Simulation summary

1. PbSi₃CGe₃ in Amm2: DFT-PBEsol (remark: without LO-TO splitting) highest phonon wavenumber at q = 0 (without LO–TO splitting) 637 cm-1
2. ordered In₀.₂₅Al₀.₂₅Ga₀.₅P in Amm2: DFT-HSE06 ρ_calc 3.875 g/cm3, mean NN distance 2.388 Å, length of lattice vector a 3.940 Å, b 7.882 Å, unit-cell parameter c 11.18 Å, average distance from the P site to its 4 nearest neighbors 2.417 Å
3. ordered PbS₀.₂₅Se₀.₂₅Te₀.₅ in P3m1: SevenNet-l3i5 (machine-learned potential) (remark: without LO-TO splitting) highest phonon wavenumber at q = 0 (without LO–TO splitting) 196 cm-1
4. CdLiKTe₂ in P3m1: DFT-PBEsol hole eff. mass (directional harmonic avg.) 0.385 m0, Hill shear modulus 12.86 GPa, Young's modulus (Voigt–Reuss–Hill average) 32.66 GPa, second-order elastic constant C11 46.21 GPa, second-order elastic constant C12 17.93 GPa
5. GaPtYCa in Amm2: DFT-PBEsol Poisson's ratio from the Hill-averaged bulk and shear moduli 0.355, polycrystalline longitudinal elastic wave velocity v_l 3.661 km s⁻¹, transverse elastic wave velocity in the polycrystal 1.736 km s⁻¹, Debye temperature Θ_D from the average sound velocity 204.8 K
6. Al₅CoY in P4/mmm, +1% [100] uniaxial strain: OFR2 volume per atom 17 Å^3/atom
7. PtY in Pm3̄m: DFT-PBEsol electronic density of states near the Fermi level (within about 0.2 eV) 0.533 states/eV per atom, average band velocity magnitude at E_F 8.214 10⁵ m/s, Drude plasma energy ħω_p averaged over directions 6.953 eV, direction-averaged ρλ 8.705 10⁻¹⁶ Ω m²
8. GaAgPdCa in R3m: DFT-r2SCAN (remark: doubtful: two programs disagree under PBEsol) unit-cell parameter c 14.74 Å
9. HfTiVInC in Pmmm: DFT-HSE06 computed energy gap 0.0 eV
10. Zr2TaRu6Al3 in Cmmm: r2SCAN+SOC volume per atom 15 Å^3/atom
11. In₂ZnSiO₆ in R3: DFT-PBEsol minimum optical phonon frequency ω_min at the Γ point (imaginary modes negative) 106.8 cm-1, average ε_∞ 4.551, directionally averaged long-wavelength refractive index 2.133, n_e − n_o -0.071
12. NaCl in P4₂/mnm: DFT-r2SCAN average ε_∞ 1.994, directionally averaged long-wavelength refractive index 1.412, n_e − n_o -0.001; vs observed: NaCl (Fm-3m): electronic permittivity = 2.34, refractive index = 1.53 (yellow light)
13. Zn₂Au₃CdMg₂ in Immm: vdW-DF3-opt1 volume per atom 17 Å^3/atom
14. GePTe3 in R-3, +1.5% biaxial strain in the (0001) plane: rVV10 volume per atom 31 Å^3/atom
15. LaZn₂Ca in Fm3̄m: DFT-PBEsol bulk resistivity at room temperature 26 micro-ohm cm
16. In2SbAlP3As in Pm: HLE17 computed energy gap 0.0 eV
17. AlBiSb₂S₆ in R3m: rVV10 (remark: without LO-TO splitting) highest phonon wavenumber at q = 0 (without LO–TO splitting) 336 cm-1
18. Co₄MnSc in F4̄3m: DFT-r2SCAN ρ_calc 7.181 g/cm3, mean NN distance 2.527 Å, length of lattice vector a 6.771 Å, average distance d_avg from Co to the 6 nearest atoms 2.394 Å
19. CdAg₂GeSeTe₃ in Cm: MACE-MPA-0 (machine-learned potential) minimum optical phonon frequency ω_min at the Γ point (imaginary modes negative) 31.64 cm-1
20. PbThNa₂SeS₃ in Pm: DFT-PBEsol (remark: without LO-TO splitting) highest phonon wavenumber at q = 0 (without LO–TO splitting) 273 cm-1
21. RhAgCs₂F₆ in Fm3̄m: BLYP volume per atom 19 Å^3/atom
22. Ba5SeS3Te in Cm: r2SCAN+D4 (remark: doubtful: it includes the strain energy of another functional's geometry) heat of formation -2.4 eV/atom
23. CdO in Fm-3m: DFT-PBEsol (remark: without LO-TO splitting) highest phonon wavenumber at q = 0 (without LO–TO splitting) 259 cm-1; vs observed: highest zone-centre phonon = 262 cm⁻¹ (rocksalt, infrared measurements)
24. Mg3GeSe4 in I-42m: DFT-PBEsol volume per atom 27 Å^3/atom
25. Co₂ZrP₂ in P3̄m1: DFT-HSE06 (remark: without LO-TO splitting) highest phonon wavenumber at q = 0 (without LO–TO splitting) 422 cm-1
26. Zn₂Sr in I4₁/amd: MS1 heat of formation -0.2 eV/atom
27. Ru₂HfB₂ in I4/mmm, at 4 GPa: DFT-r2SCAN volume per atom 12 Å^3/atom
28. CoV in Pm3̄m: DFT-PBEsol volume per atom 12 Å^3/atom
29. beta-MoB in Cmcm, +2.4% biaxial strain parallel to (100): HSEsol minimum optical phonon frequency ω_min at the Γ point (imaginary modes negative) 192.1 cm-1
30. CuIr₂Sc₃ in Cmmm: DFT-PBEsol (remark: without LO-TO splitting) highest phonon wavenumber at q = 0 (without LO–TO splitting) 277 cm-1
31. Cr3Si-type Mo₃Si: DFT-r2SCAN volume per atom 15 Å^3/atom; vs observed: volume = 14.58 Å³/atom (diffraction)
32. Y2SeO5 in Aem2, on the lattice of Bi2SeO5: r2SCAN+D3(BJ) minimum optical phonon frequency ω_min at the Γ point (imaginary modes negative) -87.32 cm-1